PBEsol run on intermetallic Ru11Rh [Amm2], point defect V_Ru^× (site 7 of 8), 36-site supercell, μ_Ru at the Ru-rich limit finished: formation energy = 3.01 eV
r2SCAN run on silver gallium oxide AgGaO2 [P3m1], point defect V_Ag^×, supercell of 36 atoms (remark: doubtful) finished: density of states within about 0.4 eV of the Fermi level = 0.225 states/eV per atom
PBEsol run on MgZn4O5 [I-4] finished: lattice constant a = 7.207 Å, lattice constant c = 4.559 Å
r²SCAN+D3(BJ) run on SnSTe [P3m1] finished: density of states within about 0.2 eV of the Fermi level = 0.225 states/eV per atom
revPBE+D3(BJ) run on InSbSeTe2 [R3m] (remark: doubtful: the gap is so narrow that the bands may be crossed or inverted) finished: calculated smallest direct gap = 0.884 eV
PBEsol run on gallium aluminum antimonide GaAlSb2 [R3m], +2.4% in-plane biaxial strain, (0001)-oriented (pseudocubic {111}) finished: lattice constant a = 4.448 Å, lattice constant c = 21.00 Å
HSE06@PBE run on LiI [Fm-3m], (110) surface, 4.3 Å film finished: calculated band gap = 4.79 eV; vs measured: bulk LiI (NaCl structure, Fm-3m): band gap = 6.1 eV
HSE06@PBE run on rutile GeO2 [P42/mnm], (110) surface, 6.3 Å film finished: ionization energy = 9.45 eV
PBE run on intermetallic SrCaCd2 [Fm-3m] finished: density = 4.708 g/cm³, mean distance to the nearest neighbour = 3.431 Å, lattice constant a = 7.923 Å, mean distance from Sr to its 8 nearest neighbours = 3.431 Å, mean distance from Ca to its 8 nearest neighbours = 3.431 Å
optB88-vdW run on tantalum tungsten silicide TaW3Si8 [P4/mmm] finished: density of states within about 0.4 eV of the Fermi level = 0.221 states/eV per atom
LDA run on rock-salt MnO [Fm-3m], (110) surface, 9.4 Å film (remark: not the ground state) finished: work function = 2.89 eV
PBE run on IrRu2NiGe2 [P-4m2], (001) surface, 12.5 Å film finished: work function = 4.55 eV
revPBE run on niobium vanadium oxide NbVO5 [P1], point defect v_O^× (next to 1 Nb and 2 V), 28-atom host supercell, chemical potentials taken from the elemental phases (remark: doubtful: it includes the strain energy of another functional's geometry) finished: formation energy = 2.23 eV
r2SCAN run on gallium aluminum nitride Ga2AlN3 [P63mc], point defect Li_i^×, 48-atom host supercell, chemical potentials taken from the elemental phases (remark: doubtful: it includes the strain energy of another functional's geometry) finished: formation energy = 2.95 eV
PBE+D3(BJ) run on Al4B4P5N3 [Imm2] finished: density = 2.579 g/cm³, mean distance to the nearest neighbour = 1.782 Å, lattice constant a = 3.068 Å, lattice constant b = 29.21 Å, lattice constant c = 5.001 Å, mean distance from N to its nearest neighbour = 1.460 Å
HSE06 run on ZrHfSSe3 [P3m1], point defect Te_Se (site 1 of 3), 1/12 substitution finished: calculated widest gap near the Fermi level = 0.562 eV, calculated gap between filled and empty levels = 0.562 eV
PBE+SOC run on rock-salt YS finished: density of states within about 0.2 eV of the Fermi level = 0.462 states/eV per atom, mean Fermi velocity = 8.504 10⁵ m/s
PBE run on PbGe2Si3C6 [P31m] finished: electron effective mass = 0.40 electron masses
PBE run on magnesium zinc oxide MgZnO2 [P-4m2], point defect Au_Mg, 1-in-8 doping, with +2% equibiaxial strain parallel to (001) finished: net spin moment of the cell = 0.999 μB, largest spin moment on one atom = 0.329 μB
optB88-vdW run on ZrHf3S2Se4Te2, 2D sheet (remark: doubtful: it includes the strain energy of another functional's geometry) finished: formation energy = -1.28 eV per atom
HSE06@PBE run on cadmium zinc selenide CdZnSe2 [R3m], (11-20)-oriented surface, 8.3 Å thick layer finished: calculated band gap = 2.47 eV; vs measured: bulk CdZnSe2 (alloy, F-43m): band gap = 2.1 eV (experimental value quoted from Adachi's 2009 compilation)
PBE+D3(BJ) run on PtHf4S8Se2 [Cm], 2D sheet, 1L nanosheet finished: calculated smallest direct gap = 0.881 eV
PBE run on SiO2 [Pna21], (1 0 0)-oriented surface, 5.1 Å thick layer finished: ionization energy = 8.36 eV; vs measured: SiO2 (amorphous): ionisation energy = 9.4 eV
PBEsol+D3 run on indium gallium oxide InGaO3 [R3c], point defect Si_Ga, 1/8 substitution (remark: doubtful: it includes the strain energy of another functional's geometry) finished: substitution energy = -0.89 eV
r2SCAN run on yttrium zirconium oxide Y2Zr2O7 [Fd-3m], point defect V_Y^×, supercell of 44 atoms finished: mean outward shift of the defect site's first shell of neighbours = 0.223 Å, largest shift of a host atom = 0.345 Å
PBEsol run on α-Pt2Si, (1 0 0)-oriented surface, 9.8 Å thick layer finished: mean distance to the nearest neighbour = 2.436 Å, distance between the film's outermost nuclei = 7.995 Å, shortest distance between two atoms = 2.404 Å
PBEsol run on iron niobium oxide FeNbO4 [Cmmm], (0 1 0)-oriented surface, 10.1 Å thick layer (remark: not the ground state) finished: mean distance to the nearest neighbour = 1.958 Å, distance between the film's outermost nuclei = 9.209 Å, shortest distance between two atoms = 1.915 Å
r2SCAN run on Sr4HfTiZr2O12 [P4/m] (remark: doubtful) finished: hole mass (harmonic mean over directions) = 2.083 m_e
PBE run on SiGe [Imm2], neutral Ge vacancy, under -1.2% of biaxial strain in the (110) plane, 32-atom cell (remark: doubtful: the moment doesn't fit the electron count, so bands are partly filled on this k-mesh) finished: net spin moment of the cell = 0.515 μB, largest spin moment on one atom = 0.042 μB
PBEsol run on CrFe2, (10-10) film, about 10 Å thick ({211} on the underlying cubic axes), with Mn for the outermost Fe (remark: doubtful) finished: mean distance to the nearest neighbour = 2.398 Å, height between the outermost atoms = 9.068 Å, distance from a replaced site to the nearest atom of the rest of the film = 2.394 Å
revTPSS run on BC2N [Pmm2], point defect N_B^×, 32-atom host supercell, chemical potentials taken from the elemental phases (remark: doubtful: it includes the strain energy of another functional's geometry) finished: formation energy = 6.41 eV
PBE run on hexagonal ZnTe [P63mc], point defect V_Zn^×, biaxially strained by +1% in the (0001) plane, cell of 36 atoms finished: mean outward shift of the defect site's first shell of neighbours = -0.116 Å, largest shift of a host atom = 0.177 Å